Computed values

PET-MAD-S 1.6 (machine-learned potential) run on cubic Sn₂Pd in Fm3̄m finished: longitudinal speed of sound in a polycrystal = 3.599 km/s, transverse speed of sound in a polycrystal = 1.591 km/s, elastic Debye temperature = 188.3 K; vs observed: Sn2Pd (tetragonal, I41/acd): Debye temperature = 172.2 K (calorimetric, low-temperature heat capacity)
PBE0-1/3 run on trigonal Ge₂As₂Te₅ in P3̄m1, Zr_Te defect (next to 3 As), 1 out of 20 (remark: doubtful) finished: calculated widest gap near the Fermi level = 0.810 eV, calculated gap between filled and empty levels = 0.810 eV
GGA-PBEsol run on tetragonal Rh₁₅CuNb₁₆ in I4/mmm finished: density of states within about 0.4 eV of the Fermi level = 0.846 states/eV per atom
WC run on Rb2PdCl3I in Amm2, (110) surface, 4.1 Å film finished: electron affinity = 3.70 eV